crystal & symmetry & case & functional & remark & result & measured \\
\hline
HAlO2 & Pa-3 & +0.8% uniaxial strain along [001] & SevenNet-l3i5 (machine-learned potential) & - & energy relative to the unstrained cell 0.481 meV/atom; uniaxial stress, positive in tension 2.771 GPa & - \\
HfF₂I₂ & Cmmm & - & PBE+D3(BJ) & - & volume 30.9 Å³/atom & - \\
ScBi₂InO₆ & R3̄ & - & DFT-PBE & doubtful & hole mass (harmonic mean over directions) 3.067 m_e & - \\
HfTiSi₄ & Amm2 & - & DFT (r2SCAN) & - & density of states within about 0.2 eV of the Fermi level 0.207 states/eV per atom & - \\
β-MnO₂ & P4₂/mnm & - & PET-OMat-S (machine-learned potential) & - & volume 9.8 Å³/atom & volume = 9.26 Å³/atom (diffraction) \\
Cs₄MnAs₂Cl₁₂ & R3̄m & uniaxial strain ∥ [11̄00]: +1.5% & DFT-PBEsol & - & volume 28.8 Å³/atom & - \\
BiSb3Te6 & Cm & -2% biaxial strain in the (001) plane & PBE+D3(BJ) & - & energy relative to the unstrained cell 4.107 meV/atom; mean in-plane stress, positive in tension -1.041 GPa & - \\
InGa3Se3S & P3m1 & +1.6% biaxial strain in the (0001) plane, other dimensions held & PBE+D3(BJ) & - & energy relative to the unstrained cell 3.750 meV/atom; mean in-plane stress, positive in tension 1.676 GPa & - \\
B20 RhSn & - & uniaxial strain ∥ [110]: +1% & rSCAN & doubtful & density of states within about 0.2 eV of the Fermi level 0.232 states/eV per atom & - \\
ScTi₃N₄ & Pm3̄m & ε_biax = -1% in the (001) plane & DFT-PBE & - & density of states within about 0.2 eV of the Fermi level 0.378 states/eV per atom; energy relative to the unstrained cell 4.086 meV/atom; mean in-plane stress, positive in tension -6.438 GPa & - \\
SrGeP₂ & P3m1 & - & DFT-PBEsol & - & volume 27.8 Å³/atom & - \\
tetragonal perovskite BaTiO₃ & - & uniaxial strain ∥ [001]: -0.5% & DFT-PBEsol & - & mean transverse strain 0.112 % & - \\
Y₅Al₂N₇ & R3̄m & - & DFT-PBE & - & density 5.455 g/cm³; mean distance to the nearest neighbour 2.338 Å; lattice constant a 3.332 Å; lattice constant c 56.68 Å; mean distance from the Y site to its 6 nearest neighbours 2.402 Å & - \\
Ba2Zr2Ti3O12 & R-3 & +3% uniaxial strain along [11-20] & DFT-PBEsol & - & energy relative to the unstrained cell 6.645 meV/atom; uniaxial stress, positive in tension 5.723 GPa & - \\
YMg & Pm3̄m & keeping the YZn lattice & PET-OMAD-S (machine-learned potential) & - & longitudinal speed of sound in a polycrystal 5.274 km/s; transverse speed of sound in a polycrystal 2.681 km/s; elastic Debye temperature 320.0 K & - \\
W₂Ir₃Co₃ & Amm2 & - & PET-OMat-S (machine-learned potential) & - & shear modulus (Hill average) 157.3 GPa; Young's modulus (Hill average) 401.6 GPa; Poisson's ratio (Hill average) 0.276; longitudinal speed of sound in a polycrystal 5.408 km/s; transverse speed of sound in a polycrystal 3.008 km/s; elastic Debye temperature 420.1 K & - \\
PtAl2 & P4/mmm & - & DFT (r2SCAN) & without LO-TO splitting & top optical phonon 336 cm-1 & - \\
AgCuAs₂S₂ & Pmn2₁ & ε_biax = -3% in the (010) plane & SevenNet-0 (machine-learned potential) & - & volume 21.3 Å³/atom & - \\
infinite-layer SrFeO₂ & P4/mmm & ferromagnetic & SCAN & - & density of states within about 0.4 eV of the Fermi level 0.245 states/eV per atom; spin polarisation near the Fermi level -55.66 %; largest spin moment on one atom 3.329 μB & SrFeO2 (P4/mmm): ordered moment = 3.6 μB (for Fe, 10 K, neutron powder diffraction) \\
CsCl-type CsI & Pm-3m & -1.2% biaxial strain in the (110) plane & DFT-PBEsol & - & volume 46.7 Å³/atom & unstrained CsI (Pm-3m): volume = 47.62 Å³/atom (diffraction) \\
Sc₂AlGaN₄ & Pmmm & - & DFT-PBEsol & without LO-TO splitting & top optical phonon 699 cm-1 & - \\
WMoAl10 & P312 & at 4 GPa & DFT (r2SCAN) & - & change in volume -2.731 % & - \\
Na3AsSe3 & P213 & - & DFT-PBE & - & energy of formation -0.81 eV/atom & - \\
Cu₂TiSnO₆ & R3 & - & MACE-MPA-0 (machine-learned potential) & - & elastic constant C11 221.3 GPa; elastic constant C12 166.0 GPa; elastic constant C13 96.57 GPa; elastic constant C33 207.7 GPa; elastic constant C44 -13.31 GPa & - \\